- monoclinic Co4RuSi10 (#12), uniaxial strain ε = -1.5% along [010]: GGA-PBE volume per atom 13 Å³ per atom
- rhombohedral InS (#160): PBE+D3(BJ) volume per atom 26 Å³ per atom; vs lab value: InS (Pnnm): volume 23.29 Å³/atom (diffraction)
- cubic ScGe2TaO6 (#225), at 12 GPa: PW91 volume per atom 12 Å³ per atom
- InAlAsSb (Pm): SevenNet-0 (machine-learned potential) volume per atom 30 Å³ per atom
- orthorhombic In2NP (#26), uniaxial strain ε = +1% along [100]: SevenNet-l3i5+D3(BJ) (machine-learned potential) volume per atom 20 Å³ per atom
- Pd: GGA-PBEsol volume per atom 15 Å³ per atom; vs lab value: volume 14.71 Å³/atom (diffraction)
- monoclinic Tl3AsSe2S (#8), +2.25% equibiaxial strain in (001): RPBE volume per atom 37 Å³ per atom
- orthorhombic TaScO4 (#36), uniaxial strain ε = +1.2% along [100]: r²SCAN volume per atom 13 Å³ per atom
- hexagonal ZrGa (#187): GGA-PBE volume per atom 20 Å³ per atom; vs lab value: ZrGa (I41/amd): volume 19.20 Å³/atom (diffraction)
- tetragonal Hf3Ge2 (#127): GGA-PBEsol volume per atom 18 Å³ per atom
- rhombohedral IrCdSr3O6 (#167), -0.8% equibiaxial strain in (0001): MACE-MPA-0 (machine-learned potential) volume per atom 15 Å³ per atom
- β′-RuNb, uniaxial strain ε = +1.2% along [110]: GGA-PBEsol volume per atom 15 Å³ per atom; vs lab value: unstrained RuNb (P4/mmm): volume 15.88 Å³/atom (diffraction)
- monoclinic Cu2AgCo2 (#12), uniaxial strain ε = +1% along [001]: GGA-PBEsol volume per atom 12 Å³ per atom
- Li2BaTa2O7 (I4/mmm), +0.75% uniaxial strain along [110]: r²SCAN volume per atom 12 Å³ per atom
- NaNi3O2F6 (P21/c): PBE+U volume per atom 12 Å³ per atom
- tetragonal ordered PbS0.2Te0.8 (#139): GFN1-xTB (tight binding) volume per atom 29 Å³ per atom
- tetragonal ordered CsCl0.5Br0.5 (#123), -3% equibiaxial strain in (001): MACE-MPA-0 (machine-learned potential) volume per atom 38 Å³ per atom
- tetragonal GaInO3 (#140), at 6 GPa: GGA-PBEsol volume per atom 10 Å³ per atom; vs lab value: GaInO3 (P63/mmc) at ambient pressure: volume 11.42 Å³/atom (diffraction)
- hexagonal InC (#186): GGA-PBEsol volume per atom 17 Å³ per atom
- hexagonal WHfN2 (#174), +2.25% equibiaxial strain in (0001): LAK volume per atom 12 Å³ per atom
- MnFeAl2 (P4/mmm), -0.5% uniaxial strain along [100]: GGA-PBEsol volume per atom 12 Å³ per atom
- tetragonal ordered CdS0.8Te0.2 (#119): Stillinger-Weber (force field) volume per atom 26 Å³ per atom
- orthorhombic W5Ti2 (#69): GGA-PBEsol volume per atom 16 Å³ per atom
- monoclinic CuInO (#15), at 2.5 GPa: r²SCAN volume per atom 17 Å³ per atom
- tetragonal ordered Zr0.5Ti0.5O2 (#141): PET-MAD-S 1.6 (machine-learned potential) volume per atom 12 Å³ per atom
- orthorhombic PdFeB2 (#38): SevenNet-0 (machine-learned potential) (remark: doubtful: it relaxed to a cell whose proportions differ from the given one's by over 8%) volume per atom 9 Å³ per atom
- monoclinic ordered Sn0.25Si0.75O2 (#12), +0.5% equibiaxial strain in (100): GGA-PBE volume per atom 9 Å³ per atom
- monoclinic ordered Ga0.5Al0.5Sb (#8), uniaxial strain ε = -1.5% along [010]: GGA-PBE volume per atom 30 Å³ per atom
- rhombohedral ordered In0.2Ga0.8N (#160), -3% equibiaxial strain in (0001): PET-OMat-S (machine-learned potential) volume per atom 12 Å³ per atom
- MnP-type NiSi (Pnma): GGA-PBEsol volume per atom 12 Å³ per atom; vs lab value: volume 12.15 Å³/atom (diffraction)
- trigonal ordered Cd0.25Zn0.75S (#156): PET-OMat-S+D3(BJ) (machine-learned potential) volume per atom 21 Å³ per atom
- monoclinic Mo2As3 (#12): rSCAN volume per atom 17 Å³ per atom